## half-Heusler yttrium platinum antimonide
PET-OMat-S (machine-learned potential) results
atomic volume: 24 Å³/atom
experiment: volume = 23.05 Å³/atom (diffraction)

## NaGeAs (R3m)
GGA-PBEsol results
atomic volume: 23 Å³/atom

## Th3P4-type zirconium(IV) nitride, (110)-plane biaxial strain: +0.5%
HSE results
atomic volume: 11 Å³/atom
experiment: unstrained Zr3N4 (I-43d): volume = 10.94 Å³/atom (diffraction)

## Cd2Al (Cmmm)
PET-OMAD-S (machine-learned potential) results
atomic volume: 20 Å³/atom

## LuScZnIn (I4/mmm), (110)-plane biaxial strain: -3%
SG4 results
atomic volume: 21 Å³/atom

## Co$_{2}$PdSn$_{4}$ (R$\bar{3}$m), (0001)-plane biaxial strain: +0.75%
MACE-MPA-0 (machine-learned potential) results
atomic volume: 20 Å³/atom

## In3As2Sb (P3m1)
PET-OMat-S (machine-learned potential) results
atomic volume: 32 Å³/atom

## CaTiPt$_{2}$Sn (I$\bar{4}$m2)
r2SCAN+SOC results
atomic volume: 21 Å³/atom

## MgScPt (Cmcm)
rev-vdW-DF2 results
atomic volume: 19 Å³/atom

## Y4AsS3 (I4/mmm)
AM05 results
atomic volume: 21 Å³/atom

## ordered CdS$_{0.75}$Te$_{0.25}$ (R3m)
HSE results
atomic volume: 28 Å³/atom

## Mg$_{2}$Li (C2/c)
GGA-PBEsol results
atomic volume: 21 Å³/atom

## 3R-LaCuO$_{2}$, (0001)-plane biaxial strain: +2.4%
PBEsol+U results
atomic volume: 18 Å³/atom
experiment: unstrained LaCuO2 (R-3m): volume = 18.10 Å³/atom (diffraction)

## scheelite-type strontium molybdate (I4$_{1}$/a), (001)-plane biaxial strain: -0.75%
GGA-PBEsol results
atomic volume: 14 Å³/atom
experiment: unstrained SrMoO4 (I41/a): volume = 14.71 Å³/atom (diffraction)

## Au2Cu3AgIn2 (C222)
GGA-PBEsol results
atomic volume: 16 Å³/atom

## ordered In$_{0.5}$Al$_{0.5}$O (P6$_{3}$/mmc)
PET-OMAD-S (machine-learned potential) results
atomic volume: 12 Å³/atom